* W<sub>2</sub>O<sub>3</sub>S<sub>3</sub> [Cmm2, No. 35], at p = 4 GPa: DFT (r2SCAN) (remark: doubtful) electronic density of states near the Fermi level (within about 0.2 eV) 0.099 states/eV per atom
* TiTaSi<sub>4</sub> [Pm, No. 6]: vdW-DF-C09 (remark: doubtful: it includes the strain energy of another functional's geometry) energy measured from that of the P21/m ordering with an unlike-pair fraction of 67% -0.199 meV atom⁻¹
* ordered Sc<sub>0.5</sub>In<sub>0.5</sub>N [C2/m, No. 12]: DFT (PBEsol) electron band mass 0.17 m_e
* YNbO<sub>4</sub> [Pmn2<sub>1</sub>, No. 31]: MACE-MPA-0 (machine-learned potential) ΔH<sub>f</sub> -3.07 eV atom⁻¹
* Pd<sub>4</sub>AuAgSn<sub>4</sub> [Pm, No. 6]: DFT (LDA) theoretical VBM–CBM gap 0.00 eV
* WVC<sub>2</sub> [Pmm2, No. 25]: optB86b-vdW ΔH<sub>f</sub> -0.18 eV atom⁻¹
* GeSb<sub>2</sub>S<sub>4</sub> [R3m, No. 160]: r2SCAN+rVV10 theoretical VBM–CBM gap 0.24 eV
* BN [Fmm2, No. 42]: PET-OMat-S (machine-learned potential) (remark: doubtful: it includes the strain energy of another functional's geometry) total energy with respect to the P63/mmc structure -7.37 meV atom⁻¹
* PtBi [Pm-3m, No. 221]: PET-OMat-S (machine-learned potential) B<sub>0</sub> 108 GPa
* Ga4TeSe2S [P3m1]: r2SCAN+D3(BJ) electron band mass 0.18 m_e
* Gd2Co2AlAs [P4mm]: DFT (PBE) ΔH<sub>f</sub> -0.62 eV atom⁻¹
* rock salt LaN [Fm-3m, No. 225]: DFT (r2SCAN) ΔH<sub>f</sub> -1.59 eV atom⁻¹; vs experiment: formation enthalpy = -71 kcal/mol (298 K)
* Mg<sub>2</sub>CdZnO<sub>4</sub> [P4/mmm, No. 123], at p = 12 GPa: DFT (PBEsol) lattice parameter along the a axis 4.308 Å, length of lattice vector c 4.308 Å, calculated density 6.031 g cm⁻³, mean nearest-neighbor separation 2.154 Å, shortest center-to-vertex distance in the Mg coordination polyhedron 2.154 Å, distance from magnesium to the furthest atom in its first coordination sphere 2.154 Å
* 2H-SiC [P63mc], -1.5% biaxial strain in the (0001) plane: rSCAN strain energy per atom 9.613 meV atom⁻¹, average in-plane normal stress (+ tensile, − compressive) -10.13 GPa
* LiMg<sub>6</sub>GaO<sub>8</sub> [P4/mmm, No. 123], uniaxially strained by +1% along [110]: DFT (PBE) mean ε<sub>trans</sub> -0.177 %
* NbMoS4 [P-6m2], +1% uniaxial strain along [1-100], other dimensions held: PBE+D3(BJ) mean nearest-neighbor separation 2.433 Å, shortest center-to-vertex distance in the S coordination polyhedron 2.415 Å, distance from sulfur to the furthest atom in its first coordination sphere 2.456 Å
* 2H-GaAs: DFT (LDA) theoretical VBM–CBM gap 0.46 eV; vs experiment: GaAs (sphalerite, F-43m): band gap = 1.43 eV (at Γ)
* Sn<sub>2</sub>GeSiO<sub>8</sub> [Pm, No. 6]: SevenNet-0+D3(BJ) (machine-learned potential) ΔH<sub>f</sub> -1.94 eV atom⁻¹
* Sn3Si [P-4m2]: DFT (r2SCAN) V/N 31.1 Å³/atom
* Pt<sub>6</sub>STe<sub>5</sub> [Cm, No. 8], strained +1.8% in shear between [100] and [010]: DFT (PBEsol) electronic density of states near the Fermi level (within about 0.4 eV) 0.466 states/eV per atom, strain energy per atom 0.697 meV atom⁻¹, τ<sub>shear</sub> 0.582 GPa
* ZrTiGeSi<sub>3</sub> [C2, No. 5]: DFT (PBE) lattice parameter along the a axis 5.027 Å, lattice parameter b 8.598 Å, length of lattice vector c 5.086 Å, calculated density 5.139 g cm⁻³, mean nearest-neighbor separation 2.629 Å, conventional unit cell angle β 119.5 deg
* ordered NbS<sub>0.75</sub>Se<sub>1.25</sub> [P3m1, No. 156], under biaxial strain of +3% in the (0001) plane: GFN1-xTB (tight binding) (remark: doubtful: the average over energy may be far from the value at the Fermi level itself, and can even change the other way) electronic density of states near the Fermi level (within about 0.4 eV) 1.067 states/eV per atom
* trigonal VReS₄ [P3̄m1]: optB88-vdW total magnetic moment per atom 0.10 Bohr magnetons per atom
* TiNbMoSi<sub>6</sub> [P2, No. 3], under biaxial strain of +2.4% in the (001) plane: DFT (r2SCAN) theoretical VBM–CBM gap 0.00 eV
* GeGaSbS<sub>4</sub> [I-4m2, No. 119]: DFT (PBE) ΔH<sub>f</sub> -0.22 eV atom⁻¹
* AlAgCu<sub>2</sub> [P-3m1, No. 164]: DFT (PBEsol) polycrystalline longitudinal elastic wave velocity v<sub>l</sub> 4.886 km s⁻¹, polycrystalline transverse sound velocity 2.368 km s⁻¹, Debye temperature derived from elastic moduli 330.9 K
* Ta2O5 [Pmm2], +1% biaxial strain in the (001) plane: DFT (PBE) V/N 12.9 Å³/atom; vs experiment: unstrained Ta2O5 (Pmmm): volume = 12.73 Å³/atom (diffraction)
* HfVS4, sheet: DFT (PBE) electronic density of states near the Fermi level (within about 0.2 eV) 0.675 states/eV per atom, highest spin moment of any atom 0.000 μB, degree of spin polarisation around E<sub>F</sub> 85.29 %
* cubic K₂RbBiI₆ [Fm3̄m]: DFT (PBEsol) theoretical VBM–CBM gap 2.72 eV
* Zr<sub>2</sub>N<sub>2</sub>O [Cc, No. 9], cell parameters taken from Ti<sub>2</sub>N<sub>2</sub>O: DFT (r2SCAN) mean nearest-neighbor separation 1.948 Å, mean distance between the Zr site and its first-shell neighbors 2.045 Å
* WSSe [P-6m2, No. 187]: optB88-vdW theoretical VBM–CBM gap 0.72 eV; vs experiment: WSSe (P3m1): optical gap = 1.89 eV (film, 1 layer, 4 K, reflectance contrast and photoluminescence)
* Pt2GeSi [Pmn21], +2% biaxial strain in the (010) plane: PW91 DOS at E<sub>F</sub> 0.246 states/eV per atom